Calculated properties

HSE06 gives Li<sub>3</sub>NbS<sub>4</sub> (P-43m, #215) (temperature: 300) a κ<sub>ph</sub> at 300 K along the most thermally conductive direction, from the BTE at the HSE06 level of 2.15 W/(m K), a κ<sub>L</sub>,avg (300 K, isotopically pure, BTE, HSE06) of 2.15 W/(m K), a relative contribution of four-phonon processes to the scattering of heat-carrying modes at 300 K, from the Boltzmann transport equation with HSE06 of 32.8 %, a phonon mean free path at which the normalized cumulative κ<sub>L</sub> reaches 0.5 (BTE with HSE06, T = 300 K) of 24.0 nm, an a-axis lattice thermal conductivity at 300 K (BTE, HSE06) of 2.15 W/(m K) and a BTE-calculated LTC along the b axis at 300 K using HSE06 of 2.15 W/(m K).
HSE06 predicts that Ba<sub>3</sub>Sc<sub>2</sub>O<sub>6</sub> (I4/mmm, #139) has a κ<sub>ph</sub> at 300 K along the most thermally conductive direction, from the BTE at the HSE06 level of 4.56 W/(m K).
HSE06 predicts that Cu<sub>2</sub>HgIn<sub>2</sub>S<sub>5</sub> (Cm, #8) has a κ<sub>ph</sub> at 300 K along the most thermally conductive direction, from the BTE at the HSE06 level of 2.33 W/(m K).
HSE06 gives SrZn2O3 (Immm) a κ<sub>ph</sub> at 300 K along the most thermally conductive direction, from the BTE at the HSE06 level of 4.33 W/(m K).
HSE06 gives ZnBeTe<sub>2</sub> (P-4m2, #115) (temperature: 300) a κ<sub>ph</sub> at 300 K along the most thermally conductive direction, from the BTE at the HSE06 level of 21.60 W/(m K), a κ<sub>L</sub>,avg (300 K, isotopically pure, BTE, HSE06) of 22.34 W/(m K), a relative contribution of four-phonon processes to the scattering of heat-carrying modes at 300 K, from the Boltzmann transport equation with HSE06 of 11.0 %, a phonon mean free path at which the normalized cumulative κ<sub>L</sub> reaches 0.5 (BTE with HSE06, T = 300 K) of 113.5 nm, an a-axis lattice thermal conductivity at 300 K (BTE, HSE06) of 21.60 W/(m K) and a BTE-calculated LTC along the b axis at 300 K using HSE06 of 21.60 W/(m K).
HSE06 gives LaAgO<sub>2</sub> (R-3m, #166) a κ<sub>ph</sub> at 300 K along the most thermally conductive direction, from the BTE at the HSE06 level of 18.56 W/(m K).
HSE06+D3 gives HgZnS2 (R3m) (temperature: 300) a κ<sub>ph</sub> at 300 K along the most thermally conductive direction, from the BTE at the HSE06 level of 3.35 W/(m K), a κ<sub>L</sub>,avg (300 K, isotopically pure, BTE, HSE06) of 2.97 W/(m K), a relative contribution of four-phonon processes to the scattering of heat-carrying modes at 300 K, from the Boltzmann transport equation with HSE06 of 27.9 %, a phonon mean free path at which the normalized cumulative κ<sub>L</sub> reaches 0.5 (BTE with HSE06, T = 300 K) of 15.7 nm, an a-axis lattice thermal conductivity at 300 K (BTE, HSE06) of 3.35 W/(m K) and a BTE-calculated LTC along the b axis at 300 K using HSE06 of 3.35 W/(m K).
HSE06 gives GeSi<sub>3</sub>Te<sub>4</sub> (R3m, #160) (temperature: 300) a κ<sub>ph</sub> at 300 K along the most thermally conductive direction, from the BTE at the HSE06 level of 4.77 W/(m K), a κ<sub>L</sub>,avg (300 K, isotopically pure, BTE, HSE06) of 4.28 W/(m K), a relative contribution of four-phonon processes to the scattering of heat-carrying modes at 300 K, from the Boltzmann transport equation with HSE06 of 10.9 %, a phonon mean free path at which the normalized cumulative κ<sub>L</sub> reaches 0.5 (BTE with HSE06, T = 300 K) of 22.1 nm, an a-axis lattice thermal conductivity at 300 K (BTE, HSE06) of 4.77 W/(m K) and a BTE-calculated LTC along the b axis at 300 K using HSE06 of 4.77 W/(m K).
HSE06 predicts that Mg<sub>2</sub>Te<sub>3</sub>O<sub>8</sub> (C2/c, #15) has a κ<sub>ph</sub> at 300 K along the most thermally conductive direction, from the BTE at the HSE06 level of 3.40 W/(m K).
HSE06 gives Na<sub>2</sub>Sb<sub>4</sub>O<sub>11</sub> (R-3c, #167) (temperature: 300) a κ<sub>ph</sub> at 300 K along the most thermally conductive direction, from the BTE at the HSE06 level of 4.97 W/(m K), a κ<sub>L</sub>,avg (300 K, isotopically pure, BTE, HSE06) of 3.86 W/(m K), a relative contribution of four-phonon processes to the scattering of heat-carrying modes at 300 K, from the Boltzmann transport equation with HSE06 of 12.5 %, a phonon mean free path at which the normalized cumulative κ<sub>L</sub> reaches 0.5 (BTE with HSE06, T = 300 K) of 37.7 nm, an a-axis lattice thermal conductivity at 300 K (BTE, HSE06) of 3.30 W/(m K) and a BTE-calculated LTC along the b axis at 300 K using HSE06 of 3.30 W/(m K).
HSE06 predicts that MgHgTe<sub>2</sub> (R3m, #160) (temperature: 300) has a κ<sub>ph</sub> at 300 K along the most thermally conductive direction, from the BTE at the HSE06 level of 2.74 W/(m K), a κ<sub>L</sub>,avg (300 K, isotopically pure, BTE, HSE06) of 2.51 W/(m K), a relative contribution of four-phonon processes to the scattering of heat-carrying modes at 300 K, from the Boltzmann transport equation with HSE06 of 29.0 %, a phonon mean free path at which the normalized cumulative κ<sub>L</sub> reaches 0.5 (BTE with HSE06, T = 300 K) of 54.1 nm, an a-axis lattice thermal conductivity at 300 K (BTE, HSE06) of 2.74 W/(m K) and a BTE-calculated LTC along the b axis at 300 K using HSE06 of 2.74 W/(m K).
HSE06 predicts that TiV(PO<sub>4</sub>)<sub>2</sub> (C2/m, #12) (temperature: 300) (remark: without scattering by spins, k-mesh untested) has a κ<sub>ph</sub> at 300 K along the most thermally conductive direction, from the BTE at the HSE06 level of 19.92 W/(m K), a κ<sub>L</sub>,avg (300 K, isotopically pure, BTE, HSE06) of 16.78 W/(m K), an a-axis lattice thermal conductivity at 300 K (BTE, HSE06) of 16.25 W/(m K), a BTE-calculated LTC along the b axis at 300 K using HSE06 of 19.92 W/(m K) and a phonon thermal conductivity along c at 300 K from Boltzmann transport calculations with the HSE06 hybrid functional of 13.93 W/(m K).
HSE06 predicts that CuPt-ordered GaAlAs<sub>2</sub> has a κ<sub>ph</sub> at 300 K along the most thermally conductive direction, from the BTE at the HSE06 level of 46.44 W/(m K) and a HSE06 isotope effect P = κ<sub>pure</sub>/κ<sub>nat</sub> − 1 on the lattice thermal conductivity at 300 K of 1.88 %.
HSE06 predicts that Ca6TiO8 (Fm-3m) has a κ<sub>ph</sub> at 300 K along the most thermally conductive direction, from the BTE at the HSE06 level of 7.55 W/(m K).
HSE06 predicts that MgZrO<sub>3</sub> (R3c, #161) has a κ<sub>ph</sub> at 300 K along the most thermally conductive direction, from the BTE at the HSE06 level of 11.11 W/(m K).
HSE06 gives stannite-type CuZn<sub>2</sub>InS<sub>4</sub> (temperature: 300) a κ<sub>ph</sub> at 300 K along the most thermally conductive direction, from the BTE at the HSE06 level of 13.64 W/(m K), a κ<sub>L</sub>,avg (300 K, isotopically pure, BTE, HSE06) of 13.62 W/(m K), a relative contribution of four-phonon processes to the scattering of heat-carrying modes at 300 K, from the Boltzmann transport equation with HSE06 of 17.0 %, a phonon mean free path at which the normalized cumulative κ<sub>L</sub> reaches 0.5 (BTE with HSE06, T = 300 K) of 267.7 nm, an a-axis lattice thermal conductivity at 300 K (BTE, HSE06) of 13.38 W/(m K) and a BTE-calculated LTC along the b axis at 300 K using HSE06 of 13.38 W/(m K).
HSE06 predicts that BaIn<sub>2</sub>P<sub>2</sub> (P2<sub>1</sub>/m, #11) has a κ<sub>ph</sub> at 300 K along the most thermally conductive direction, from the BTE at the HSE06 level of 4.21 W/(m K) and a HSE06 isotope effect P = κ<sub>pure</sub>/κ<sub>nat</sub> − 1 on the lattice thermal conductivity at 300 K of 0.4 %.
HSE06+D3 predicts that tetradymite-type Bi<sub>2</sub>Te<sub>2</sub>Se (R-3m, #166) (temperature: 300) has a κ<sub>ph</sub> at 300 K along the most thermally conductive direction, from the BTE at the HSE06 level of 2.92 W/(m K), a κ<sub>L</sub>,avg (300 K, isotopically pure, BTE, HSE06) of 2.45 W/(m K), a relative contribution of four-phonon processes to the scattering of heat-carrying modes at 300 K, from the Boltzmann transport equation with HSE06 of 9.5 %, a phonon mean free path at which the normalized cumulative κ<sub>L</sub> reaches 0.5 (BTE with HSE06, T = 300 K) of 19.9 nm, an a-axis lattice thermal conductivity at 300 K (BTE, HSE06) of 2.92 W/(m K) and a BTE-calculated LTC along the b axis at 300 K using HSE06 of 2.92 W/(m K). When it is measured, the thermal conductivity is 1.26 W/(m K) (in the basal plane, 300 K, less the electrons' part, lattice part).
HSE06 gives BaAl(BO<sub>3</sub>)F<sub>2</sub> (P-62c, #190) (temperature: 300) a κ<sub>ph</sub> at 300 K along the most thermally conductive direction, from the BTE at the HSE06 level of 2.44 W/(m K), a κ<sub>L</sub>,avg (300 K, isotopically pure, BTE, HSE06) of 2.24 W/(m K), a relative contribution of four-phonon processes to the scattering of heat-carrying modes at 300 K, from the Boltzmann transport equation with HSE06 of 19.4 %, a phonon mean free path at which the normalized cumulative κ<sub>L</sub> reaches 0.5 (BTE with HSE06, T = 300 K) of 7.5 nm, an a-axis lattice thermal conductivity at 300 K (BTE, HSE06) of 2.44 W/(m K) and a BTE-calculated LTC along the b axis at 300 K using HSE06 of 2.44 W/(m K).
HSE06 predicts that Ba<sub>3</sub>Ca<sub>2</sub>Si<sub>2</sub>N<sub>6</sub> (C2/c, #15) has a κ<sub>ph</sub> at 300 K along the most thermally conductive direction, from the BTE at the HSE06 level of 2.76 W/(m K).
HSE06 predicts that Ag<sub>2</sub>CdZn<sub>3</sub>In<sub>2</sub>S<sub>8</sub> (P1, #1) has a κ<sub>ph</sub> at 300 K along the most thermally conductive direction, from the BTE at the HSE06 level of 4.28 W/(m K).
HSE06 gives α-Al<sub>2</sub>O<sub>3</sub> (R-3c, #167) (temperature: 300) a κ<sub>ph</sub> at 300 K along the most thermally conductive direction, from the BTE at the HSE06 level of 38.11 W/(m K), a κ<sub>L</sub>,avg (300 K, isotopically pure, BTE, HSE06) of 35.77 W/(m K), a relative contribution of four-phonon processes to the scattering of heat-carrying modes at 300 K, from the Boltzmann transport equation with HSE06 of 3.1 %, a phonon mean free path at which the normalized cumulative κ<sub>L</sub> reaches 0.5 (BTE with HSE06, T = 300 K) of 49.0 nm, an a-axis lattice thermal conductivity at 300 K (BTE, HSE06) of 34.53 W/(m K) and a BTE-calculated LTC along the b axis at 300 K using HSE06 of 34.53 W/(m K). Measurements on it find a thermal conductivity of 0.3 W/(cm K) (corundum, in the basal plane, 298 K).
HSE06 predicts that hexagonal Li2O2 (P63/mmc) (temperature: 300) has a κ<sub>ph</sub> at 300 K along the most thermally conductive direction, from the BTE at the HSE06 level of 5.25 W/(m K), a κ<sub>L</sub>,avg (300 K, isotopically pure, BTE, HSE06) of 5.01 W/(m K), a relative contribution of four-phonon processes to the scattering of heat-carrying modes at 300 K, from the Boltzmann transport equation with HSE06 of 23.0 %, a phonon mean free path at which the normalized cumulative κ<sub>L</sub> reaches 0.5 (BTE with HSE06, T = 300 K) of 4.2 nm, an a-axis lattice thermal conductivity at 300 K (BTE, HSE06) of 5.25 W/(m K) and a BTE-calculated LTC along the b axis at 300 K using HSE06 of 5.25 W/(m K).
HSE06 gives InNbO4 (P2/c) (temperature: 300) a κ<sub>ph</sub> at 300 K along the most thermally conductive direction, from the BTE at the HSE06 level of 11.73 W/(m K), a κ<sub>L</sub>,avg (300 K, isotopically pure, BTE, HSE06) of 9.19 W/(m K), a relative contribution of four-phonon processes to the scattering of heat-carrying modes at 300 K, from the Boltzmann transport equation with HSE06 of 4.3 %, a phonon mean free path at which the normalized cumulative κ<sub>L</sub> reaches 0.5 (BTE with HSE06, T = 300 K) of 35.2 nm, an a-axis lattice thermal conductivity at 300 K (BTE, HSE06) of 9.51 W/(m K) and a BTE-calculated LTC along the b axis at 300 K using HSE06 of 6.38 W/(m K).
HSE06 gives CaBeO<sub>2</sub> (P3<sub>1</sub>21, #152) a κ<sub>ph</sub> at 300 K along the most thermally conductive direction, from the BTE at the HSE06 level of 10.16 W/(m K) and a HSE06 isotope effect P = κ<sub>pure</sub>/κ<sub>nat</sub> − 1 on the lattice thermal conductivity at 300 K of 0.77 %.
HSE06 gives Ag2CdSiTeSe3 (Cm) a κ<sub>ph</sub> at 300 K along the most thermally conductive direction, from the BTE at the HSE06 level of 0.92 W/(m K).
HSE06 gives wurtzite-derived MgGeN<sub>2</sub> a κ<sub>ph</sub> at 300 K along the most thermally conductive direction, from the BTE at the HSE06 level of 69.63 W/(m K) and a HSE06 isotope effect P = κ<sub>pure</sub>/κ<sub>nat</sub> − 1 on the lattice thermal conductivity at 300 K of 10.2 %.
HSE06 predicts that Ag<sub>2</sub>HgGeTe<sub>4</sub> (I-42m, #121) (temperature: 300) (remark: k-mesh untested) has a κ<sub>ph</sub> at 300 K along the most thermally conductive direction, from the BTE at the HSE06 level of 0.88 W/(m K), a κ<sub>L</sub>,avg (300 K, isotopically pure, BTE, HSE06) of 0.89 W/(m K), an a-axis lattice thermal conductivity at 300 K (BTE, HSE06) of 0.88 W/(m K), a BTE-calculated LTC along the b axis at 300 K using HSE06 of 0.88 W/(m K) and a phonon thermal conductivity along c at 300 K from Boltzmann transport calculations with the HSE06 hybrid functional of 0.87 W/(m K).
HSE06 gives Ca<sub>2</sub>V<sub>3</sub>O<sub>8</sub> (C2/m, #12) (temperature: 300) (remark: without scattering by spins, k-mesh untested) a κ<sub>ph</sub> at 300 K along the most thermally conductive direction, from the BTE at the HSE06 level of 5.72 W/(m K), a κ<sub>L</sub>,avg (300 K, isotopically pure, BTE, HSE06) of 5.14 W/(m K), an a-axis lattice thermal conductivity at 300 K (BTE, HSE06) of 4.96 W/(m K), a BTE-calculated LTC along the b axis at 300 K using HSE06 of 4.73 W/(m K) and a phonon thermal conductivity along c at 300 K from Boltzmann transport calculations with the HSE06 hybrid functional of 5.70 W/(m K).
HSE06 predicts that LiHgVO<sub>4</sub> (Cmcm, #63) (temperature: 300, grain: 50) has a κ<sub>ph</sub> at 300 K along the most thermally conductive direction, from the BTE at the HSE06 level of 2.95 W/(m K), a κ<sub>L</sub>,avg (300 K, isotopically pure, BTE, HSE06) of 2.36 W/(m K), a relative contribution of four-phonon processes to the scattering of heat-carrying modes at 300 K, from the Boltzmann transport equation with HSE06 of 24.3 %, a phonon mean free path at which the normalized cumulative κ<sub>L</sub> reaches 0.5 (BTE with HSE06, T = 300 K) of 12.5 nm, an a-axis lattice thermal conductivity at 300 K (BTE, HSE06) of 1.29 W/(m K) and a BTE-calculated LTC along the b axis at 300 K using HSE06 of 2.81 W/(m K).
HSE06 predicts that zinc-blende GeSi (F-43m, #216) has a κ<sub>ph</sub> at 300 K along the most thermally conductive direction, from the BTE at the HSE06 level of 136.17 W/(m K) and a HSE06 isotope effect P = κ<sub>pure</sub>/κ<sub>nat</sub> − 1 on the lattice thermal conductivity at 300 K of 49.9 %.
HSE06 predicts that SrO<sub>2</sub> (Immm, #71) has a κ<sub>ph</sub> at 300 K along the most thermally conductive direction, from the BTE at the HSE06 level of 6.63 W/(m K).